First-principles data

NaZn4Sb3 (sodium zinc antimonide) [R-3m] | r2SCAN+rVV10 | volume 24 Å³ per atom [lab value: NaZn4Sb3 (P63/mmc): volume = 24.94 Å³/atom (295 K, diffraction)]
Ba3La2Al2O8(O2) [I4/mmm] | r2SCAN meta-GGA | volume 14 Å³ per atom
Ba-Yb-Sn compound BaYbSn [Pnma] | DFT (PBE) | volume 38 Å³ per atom
MnFeCrS4 (manganese iron chromium sulfide) [Imma] | r2SCAN meta-GGA | volume 18 Å³ per atom
Eu2Ni3Si5 (europium nickel silicide) [Ibam] | DFT (PBE) | volume 16 Å³ per atom
Gd-Zn-In compound GdZnIn [P6_3mc] | r2SCAN meta-GGA | volume 23 Å³ per atom
RbMo3S3 [P63/m] | DFT (PBE) | volume 23 Å³ per atom
Mg3Al4Si3N10 [P1] | r2SCAN meta-GGA | volume 11 Å³ per atom
Cs2TlRuF6 (cesium thallium ruthenium fluoride) [Fm-3m] | r2SCAN meta-GGA | volume 20 Å³ per atom
Th2O3F2 [Cmmm] | r2SCAN meta-GGA | volume 15 Å³ per atom
Ba2HoTaO6 [I4/m] | r2SCAN meta-GGA | volume 15 Å³ per atom
manganese mononitride (MnN) [F-43m] | r2SCAN meta-GGA | volume 11 Å³ per atom